Simulation summary

hexagonal SrPt3Ga2 (#191), neutral point defect Sr_{Ga}, supercell of 36 atoms | r2SCAN meta-GGA | average displacement of first-nearest-neighbor atoms away from the defect site 0.196 angstrom | maximum atomic displacement in the host lattice 0.219 angstrom
Ti2C (I41/amd), Zn substituting for Ti, 1 in 16 | r2SCAN meta-GGA | density of electronic states g(E) within roughly 0.4 eV on either side of the Fermi level 0.554 states/eV per atom
orthorhombic Sr2Ni9Ga (#65), point defect Sn_{Ga}, 1/4 substitution | vdW-DF2 | density of electronic states g(E) within roughly 0.4 eV on either side of the Fermi level 1.252 states/eV per atom | spin polarisation near the Fermi level -13.26 % | M_tot per cell 4.609 μB | largest local spin magnetic moment μ_spin 0.262 μB
SrBe2N2 (I4/mcm), (100) surface, 11.2 Å film | optB86b-vdW (remark: doubtful: it includes the strain energy of another functional's geometry) | specific surface energy 2.33 J m-2
Co7Cu2Ag (Amm2) | r2SCAN meta-GGA | magnetic moment 1.28 μB per atom
orthorhombic TiCoAs (#62) | HSE06 hybrid DFT | density of electronic states g(E) within roughly 0.4 eV on either side of the Fermi level 0.249 states/eV per atom
zinc-blende CdSe (#216) | vdW-DF3-opt1 | effective mass of electrons 0.04 m_0 [measured: CdSe (F-43m): electron mass 0.119 m_e (film, doped, 10.5 nm, 4.2 K, cyclotron resonance)]
Sn6Te3Se2 (C2/m) | r2SCAN meta-GGA | atomic volume 30.2 Å3/atom